Simulation summary

| Compound | Symmetry | Case | Method | Remark | Result | experimental value |
|---|---|---|---|---|---|---|
| orthorhombic Cu2GeSe3 | Imm2 | - | TM | - | calculated bandgap 0.00 eV | band gap 0.8 eV |
| TaNbV2Cr2 | P-4m2 | 2 + 2 superlattice | OFR2 | - | ΔH_f -0.12 eV per atom | - |
| PtGeSe | P2_13 | - | HSE06 | - | volume 18.3 Å^3/atom | PtGeSe (Pca21): volume 18.24 Å³/atom (diffraction) |
| ZrTiTa2V4Ge4 | Pmm2 | 1 + 1 superlattice | LDA | - | density of states within about 0.4 eV of the Fermi energy 0.533 states/eV per atom | - |
| GaAlHgNi3 | Pmmm | superlattice with a 2 + 2 repeat | r2SCAN | - | ΔH_f -0.30 eV per atom | - |
| Po2Bi2S | - | 2D form, parallel bilayer, Po-on-S stacking | PBEsol+D3 | - | interlayer binding energy E_b of the two sheets 0.556 J/m^2 | - |
| Cu2Zr8AsP | P4/m | superlattice with a 2 + 2 repeat | MS-B86bl | - | calculated bandgap 0.00 eV | - |
| Nb2Co3Ge | P63/mmc | - | PBEsol | - | volume 12.8 Å^3/atom | - |
| Ga2K2O2TeS | Pmm2 | superlattice with a 3 + 3 repeat | r2SCAN | - | average distance between S and its 2 nearest neighbours 2.320 Å | - |
| Sc4Au2ZnAl | R-3m | - | HISS | - | density of states within about 0.4 eV of the Fermi energy 0.430 states/eV per atom | - |
| CdZnCa2P2 | Cm | superlattice with a 1 + 1 repeat | r2SCAN | - | E_onset (α = 10 μm⁻¹) 2.109 eV; reflectivity R(λ = 589 nm) 40.57 %; RI at 589 nm 4.460; absorption index k at 589 nm 0.453; RI at 193 nm 1.169; absorption index k at 193 nm 1.744 | - |
| SiP | - | sheet | HSE06+D3 | - | ionisation energy 6.48 eV | - |
| RuCo3Y2Si4 | P-4m2 | - | HSE06 | doubtful: it includes the strain energy of another functional's geometry | ΔH_f -0.78 eV per atom | - |
| zircon-type CrLuO4 | - | - | r2SCAN | - | crystal density 6.316 g/cm³; mean nearest-neighbour distance 1.797 Å; lattice parameter a 7.029 Å; cell length c 6.193 Å; average distance between Lu and its 8 nearest neighbours 2.323 Å | a = 7.019, c = 6.19 Å (diffraction) |
| KScO2 | P63/mmc | - | HSE06 | - | ΔH_f -2.91 eV per atom | - |
| indium(I) sulfide (In2S) | R-3m | - | r2SCAN | - | volume 25.2 Å^3/atom | - |
| HfZrSSe3 | Pm | - | r²SCAN+D3(BJ) | - | volume 24.7 Å^3/atom | - |
| Ta2AsP | Imm2 | 1 + 1 superlattice | r2SCAN | - | volume 16.6 Å^3/atom | - |
| Li2Au2SeS | C2/m | 2 + 2 superlattice | PBEsol | - | conduction-band effective mass 0.38 m_e | - |
| MgCaGeSiN4 | P1 | superlattice with a 2 + 2 repeat | optPBE-vdW | - | volume 12.2 Å^3/atom | - |
| Ba2TaNbO6 | Pmma | 2 + 2 superlattice | rSCAN | - | density of states within about 0.4 eV of the Fermi energy 0.246 states/eV per atom | - |
| Zn2SiGeP2Sb2 | P1 | superlattice with a 2 + 2 repeat | HSE06 | - | ΔH_f -0.15 eV per atom | - |
| YLiMg2 | P4/mmm | superlattice with a 1 + 1 repeat | WC | - | density of states within about 0.4 eV of the Fermi energy 0.837 states/eV per atom | - |
| RhIrSi2 | P2_1/m | superlattice with a 1 + 1 repeat | SG4 | - | density of states within about 0.4 eV of the Fermi energy 0.317 states/eV per atom | - |